DFT results

- ordered Sc₀.₂₅In₀.₅Al₀.₂₅N (space group R3̄m), under 8 GPa pressure: PET-OMAD-S (machine-learned potential) (remark: without LO-TO splitting) maximum zone-center phonon frequency (no LO-TO splitting) 672 cm⁻¹
- TaZnAl (space group P4/nmm): PBEsol ρ × λ parallel to the c axis 22.17 10⁻¹⁶ Ω m²
- Si₄CGe₃ (space group Amm2): AM05 calculated band gap 0.00 eV
- BaB2HfO6 (space group R-3): PBEsol cell volume per atom 12.9 Å³/atom; vs lab value: BaB2HfO6 (R3c): volume = 13.00 Å³/atom (295 K, diffraction)
- Ti₃MoIr₂ (space group Cmmm): PET-OMAD-S (machine-learned potential) VRH shear modulus G 84.29 GPa, VRH-averaged elastic modulus E 222.5 GPa, Poisson's ratio (Voigt–Reuss–Hill average) 0.320, v_L (polycrystal) 5.202 km/s, isotropic aggregate V_S 2.676 km/s, elastic Debye temperature θ_D 364.5 K
- BSi₂As (space group I4̄2d): vdW-DF3-opt2 (remark: without LO-TO splitting) maximum zone-center phonon frequency (no LO-TO splitting) 730 cm⁻¹
- FeGa₂Se₄ (space group P4̄2m): MACE-MPA-0 (machine-learned potential) (remark: not the ground state) softest optical mode frequency at q = 0 (negative if unstable) 68.17 cm⁻¹
- Ba₂Ag₂S₂Se (space group C2/m): DSH calculated band gap 2.53 eV
- ordered Al₀.₇₅In₀.₂₅P₀.₂₅As₀.₂₅Sb₀.₅ (space group Amm2), cell parameters taken from Al₃GaPAsSb₂: HSE06 calculated band gap 1.21 eV
- AlAsO₄ (space group P2₁): MACE-MPA-0 (machine-learned potential) cell volume per atom 17.8 Å³/atom; vs lab value: AlAsO4 (P3121): volume = 13.68 Å³/atom (diffraction)
- La₃Si₂N₃O₄ (space group I4̄m2): LDA calculated minimum direct energy gap 1.667 eV
- BeCd₃Se₄ (space group I4̄2m): r2SCAN ρ_calc 5.421 g/cm3, avg. NN distance r_NN 2.407 angstrom, lattice parameter along the a axis 5.896 angstrom, lattice constant c 11.67 angstrom, average distance from the Se site to its first coordination shell 2.260 angstrom
- PdNiCuGa (space group I-4m2): HSE06 DOS near E_F (about ±0.2 eV) 0.207 states/eV per atom, mean magnitude of the group velocity on the Fermi surface 11.24 10⁵ m/s
- LiZnSO4F (space group C2/c): SevenNet-l3i5 (machine-learned potential) (remark: without LO-TO splitting) maximum zone-center phonon frequency (no LO-TO splitting) 1076 cm⁻¹
- zinc-blende MnTe: WC (remark: not the ground state) DOS near E_F (about ±0.2 eV) 0.480 states/eV per atom, mean magnitude of the group velocity on the Fermi surface 1.255 10⁵ m/s, spin polarization near E_F -78.53 %, largest atomic spin magnetic moment 4.394 μ_B; vs lab value: MnTe (P63/mmc): ordered moment = 4.62 μB (single crystal, for Mn, 2 K, single-crystal neutron diffraction)
- Y₂Ir₃Cu (space group R3̄m): MACE-MPA-0 (machine-learned potential) ΔH_f -0.67 eV per atom
- SnTe₂ (space group Pnnm): r2SCAN cell volume per atom 36.2 Å³/atom
- Lu₂NiZn (space group Amm2): PBEsol+DMFT long-time d-shell moment in the paramagnet (maximum over sites) 0.030 μ_B, maximum equal-time d-shell moment 1.004 μ_B, quasiparticle mass enhancement factor m*/m_b 1.044
- AuZn5 (space group P-62m): r2SCAN (remark: without LO-TO splitting) maximum zone-center phonon frequency (no LO-TO splitting) 205 cm⁻¹
- ordered LaSn₁.₅Si₀.₅Sb (space group Fmmm): PBEsol VRH shear modulus G 29.27 GPa, VRH-averaged elastic modulus E 76.44 GPa, largest normal-mode wavenumber at the simulation cell's Brillouin-zone center 163.1 cm⁻¹, Poisson's ratio (Voigt–Reuss–Hill average) 0.306, v_L (polycrystal) 3.771 km/s, isotropic aggregate V_S 1.994 km/s
- pyrite PtP₂: PBEsol cell volume per atom 15.4 Å³/atom; vs lab value: volume = 15.40 Å³/atom (diffraction)
- Sr₄N₂HI (space group R3̄m), cell parameters taken from Ba₄N₂HI: PBEsol softest optical mode frequency at q = 0 (negative if unstable) 23.98 cm⁻¹, average ε_∞ 5.377, zero-frequency electronic refractive index (directional average) 2.319, double refraction (n_e − n_o) -0.049
- GeSe2 (space group P3121): r2SCAN calculated band gap 1.51 eV; vs lab value: GeSe2 (amorphous): optical gap = 2.2 eV (optical absorption)
- Ti3Mo2Si2C7 (space group R3m): r2SCAN+rVV10 (remark: doubtful: it includes the strain energy of another functional's geometry) ΔH_f -0.05 eV per atom